crystal, space group, case, experiment, theory, atomic volume [Å³/atom]
monoclinic Zr3Pt2Ni, #11, -, -, DFT (PBEsol), 18
monoclinic Fe3Se4, #12, -3% axial strain in the [100] direction, unstrained Fe3Se4 (C2/m): volume = 17.70 Å³/atom (diffraction), PET-OMat-S (machine-learned potential), 16
tetragonal Ca2FeTaO6, #123, -, -, mBEEF, 12
tetragonal LaAg2GeSb, #129, -, -, vdW-DF3-opt1, 23
ZnP2, Pna21, -, ZnP2 (P43212): volume = 19.82 Å³/atom (diffraction), hybrid DFT (HSE06), 20
tetragonal VCuCd2, #123, -, -, TM, 17
orthorhombic BaSrAu3Pb4As, #25, -, -, MS-PBEl, 28
NaScTa2O6, Fm-3m, -, -, MACE-MPA-0 (machine-learned potential), 13
orthorhombic Ba2AgAuIn, #44, +1.2% axial strain in the [010] direction, -, DFT (r2SCAN), 31
monoclinic Be2Br3I, #8, -, -, rev-vdW-DF2, 29
LaAlCl6, C2, -, -, rev-vdW-DF2, 28
C6H3I3, C2/c, -, -, rVV10, 18